Simulation summary

We ran r2SCAN+D4 on a (110) film of CsI (about 11 Å thick, with Tl for the outermost Cs) and found that its electron affinity χ is 2.89 eV. When a nanosheet of orthorhombic BAs (boron arsenide) (Fmm2) (1 monolayer) is calculated with LDA, the electron affinity χ is 4.35 eV. We ran LDA on trigonal AlInPSb (P3m1) and found that its electronic density of states near the Fermi level (within about 0.4 eV) is 0.118 states/eV per atom. When the (111) surface plane of bcc indium (7.7 Å thick film) is calculated with PBE (remark: doubtful), the total DOS at the Fermi energy is 0.406 states/eV per atom. We ran PBE on orthorhombic AgMg3 (Immm) and found that its mean atomic volume is 20.4 A^3/atom. We ran TPSS on the (010) surface plane of orthorhombic In3PAs2 (Imm2) (19.2 Å thick film) and found that its ionization potential is 4.90 eV. When R-phase bismuth ferrite is calculated with PBEsol, the maximum spin magnetic moment on a single atom is 3.610 μB. In experiments on it, the ordered moment is 3.9 μB (for Fe, give or take 0.2, including the spin that spreads onto neighbouring oxygen, at 5 K, by inelastic neutron scattering, on a single crystal). We ran HSE06@PBE on a nanosheet of tetragonal BiSrS2F (P4/nmm) (2 ML) and found that its electron affinity χ is 4.34 eV. When monoclinic LiNa3H8N4 (C2) is calculated with PBEsol, the relative permittivity ε_r (electronic contribution, averaged over directions) is 2.602 and the long-wavelength index of refraction (isotropic average) is 1.613. When Tl4SeS3 (Fmm2) is calculated with PET-OMat-S (machine-learned potential), the formation energy from the elements is -0.24 eV per atom. We ran LDA on an O substitutional on N (O_N) in cubic Al3GaN4 (P-43m) (site fraction 1/16) (remark: doubtful) and found that its net spin magnetic moment per cell is 0.000 μB and its maximum spin magnetic moment on a single atom is 0.000 μB. We ran PBE on a Cl substitutional on O (Cl_O) (6-fold site) in tetragonal RuHfSr2O6 (I4/m) (16.7% Cl doping) (remark: doubtful) and found that its electronic density of states near the Fermi level (within about 0.4 eV) is 0.258 states/eV per atom and its spin polarization near the Fermi level is -58.76 %.